Computed values

PBEsol gives triclinic K3ZnF6 (potassium zinc fluoride) (P-1, triclinic) (remark: doubtful: a missing or small moment may come from starting with too little spin, or none) a calculated E_gap of 0.00 eV.

HSE06 predicts that Mg2V2O7 (C2/m) has a calculated E_gap of 3.99 eV.

HSE06 gives orthorhombic Hf2WTiSi4 (hafnium tungsten titanium silicide) (Pmm2, orthorhombic) (fixed Nb2WTiSi4 cell) a calculated E_gap of 0.00 eV.

HSE06 gives rhombohedral CrSbF6 (R-3, rhombohedral) (remark: doubtful: it relaxed to a cell whose proportions differ from the given one's by over 8%) a calculated E_gap of 4.35 eV.

HSE06 gives tetragonal Fe-Pd-Pt compound FePdPt2 (P4/mmm, tetragonal) (+0.75% [110] uniaxial strain) a calculated E_gap of 0.00 eV.

r2SCAN predicts that orthorhombic Fr4BiAsP4 (Fmm2, orthorhombic) has a calculated E_gap of 0.62 eV.

HSEsol predicts that orthorhombic Ga3Al2AsSb4 (Imm2, orthorhombic) (-0.75% [010] uniaxial strain) has a calculated E_gap of 0.93 eV.

mBJ predicts that monoclinic BaSr3Zn2As2Sb2 (Pm, monoclinic) has a calculated E_gap of 0.97 eV.

HSE06 gives WRu3Al2 (P4/mmm) (+2% biaxial strain in the (100) plane) a calculated E_gap of 0.00 eV.

DD-RSH-CAM gives monoclinic RbLiZnS2 (rubidium lithium zinc sulfide) (C2/c, monoclinic) a calculated E_gap of 4.77 eV.

HSE06 predicts that monoclinic Zr4CB3 (P2/m, monoclinic) has a calculated E_gap of 0.00 eV.

TPSSh predicts that zinc-blende ZnS (F-43m, cubic) has a calculated E_gap of 3.07 eV. Experiment gives it a band gap of 3.66 eV (zincblende, 300 K, direct).

rev-vdW-DF2 gives 2H-SnS2 (sheared by +1.5% between the [1-100] and [0001] axes) a calculated E_gap of 1.14 eV. As measured, unstrained SnS2 (2H, P-3m1) has a band gap of 2.2 eV (indirect).

LDA predicts that tetragonal Mg-Sc-Ag compound Mg4ScAg (P4/mmm, tetragonal) has a calculated E_gap of 0.00 eV.

HSE06 gives rhombohedral SrTiO3 (strontium titanium oxide) (R-3, rhombohedral) ((10-10) biaxial strain, ε = -1.5%) a calculated E_gap of 5.35 eV. Measurements on unstrained SrTiO3 (Pm-3m) find a band gap of 3.31 eV (powder, diffuse reflectance).

r2SCAN-L gives MgPd2As (Fm-3m) a calculated E_gap of 0.00 eV.

DD-PBE0 gives cubic ZnAl2Te4 (zinc aluminum telluride) (Fd-3m, cubic) a calculated E_gap of 1.02 eV.

PBE0-1/3 gives In3Al2GaSb6 (P31m) (+1.5% biaxial strain in the (0001) plane) a calculated E_gap of 1.78 eV.

HSE06 gives Nb2Ag (P4/nmm) a calculated E_gap of 0.00 eV.

SCAN predicts that ullmannite-type IrBiS has a calculated E_gap of 0.94 eV.

LDA predicts that trigonal Mg2EuAs2 (magnesium europium arsenide) (P-3m1, trigonal) ((0001) biaxial strain, ε = -1%) has a calculated E_gap of 0.00 eV.

HSE06 gives tetragonal Sr4GeTe5 (I4/mmm, tetragonal) (fixed Sr4SnTe5 cell) a calculated E_gap of 1.63 eV.

r2SCANh predicts that Ba2GeO4 (Fddd) (on the lattice of Ba2SiO4) has a calculated E_gap of 5.37 eV.

PBEsol0 predicts that Cd2ZnS3 (P63mc) has a calculated E_gap of 2.89 eV.

r2SCAN+D4 predicts that In2Al4AsP3Sb2 (C2) has a calculated E_gap of 0.88 eV.

GW (G0W0@HSE06) gives rhombohedral As3SbSe2Te4 (R3m, rhombohedral) (remark: doubtful) a calculated E_gap of 0.39 eV.

DSH gives orthorhombic CdMg2Te3 (cadmium magnesium telluride) (Imm2, orthorhombic) a calculated E_gap of 3.25 eV.

vdW-DF-cx gives rhombohedral KGeH3 (R3m, rhombohedral) a calculated E_gap of 1.79 eV.

SCAN0 predicts that monoclinic Cu2ZnIn2Se5 (copper zinc indium selenide) (Cm, monoclinic) (fixed Cu2CdIn2Se5 cell) has a calculated E_gap of 1.39 eV.

PBEsol+SOC gives trigonal Ti3TaGe2 (titanium tantalum germanide) (P-3m1, trigonal) a calculated E_gap of 0.00 eV.

DSH gives chalcopyrite MgSiP2 (sheared by +0.75% between the [100] and [001] axes) a calculated E_gap of 2.20 eV. Measurements on unstrained MgSiP2 (chalcopyrite, I-42d) find a band gap of 2.34 eV (UV-vis-NIR transmittance).

HSE06 gives monoclinic CsRbK2Au2Sb2 (Pm, monoclinic) (-1.5% biaxial strain in (001), no Poisson relaxation) a calculated E_gap of 1.59 eV.